Calculated properties

| formula | space group | system | method | remark | result | experimental value |
|---|---|---|---|---|---|---|
| L12 FePt3 | Pm-3m | +0.8% biaxial strain in the (001) plane | WC | not the ground state | magnetic moment 1.07 Bohr magnetons per atom | unstrained Fe0.25Pt0.75 (alloy, Fm-3m): saturation moment per atom = 0.94 μB (4.2 K, magnetization) |
| tetragonal Sr2Ca2Ru4SiGe3 | I4mm | ε_biax = +2.4% in the (001) plane, all other strains zero | DFT (PBEsol) | - | electronic density of states near the Fermi level (within about 0.4 eV) 0.413 states/eV per atom; energy difference ΔE with respect to the unstrained lattice 15.35 meV atom⁻¹; half-trace of the in-plane stress tensor (compression negative) 4.709 GPa | - |
| tetragonal Pd4Au4Ge | I4/mmm | - | GAM | - | atomic volume 17.2 A^3/atom | - |
| cubic TiRhCuAl | F-43m | - | DFT (PBEsol) | - | Debye characteristic temperature from elastic data 385.3 K | - |
| Zn6ZrO8 | Fm-3m | - | PBEsol+U+D3(BJ)-ATM | - | bulk modulus B 157 GPa | - |
| Ge8SSe3Te4 | R-3m | - | PET-MAD-S 1.6 (machine-learned potential) | - | VRH shear modulus G 36.74 GPa; E_VRH 90.20 GPa; elastic modulus C11 102.4 GPa; elastic modulus C12 26.98 GPa; elastic modulus C13 38.28 GPa; elastic modulus C33 85.04 GPa | - |
| monoclinic NiPt5Cu4Ga2 | C2/m | - | r2SCAN meta-GGA | - | electronic density of states near the Fermi level (within about 0.4 eV) 0.411 states/eV per atom | - |
| trigonal Ga7AlS8 | P3m1 | -1% [11-20] uniaxial strain | r2SCAN+D3(BJ) | - | atomic volume 21.4 A^3/atom | - |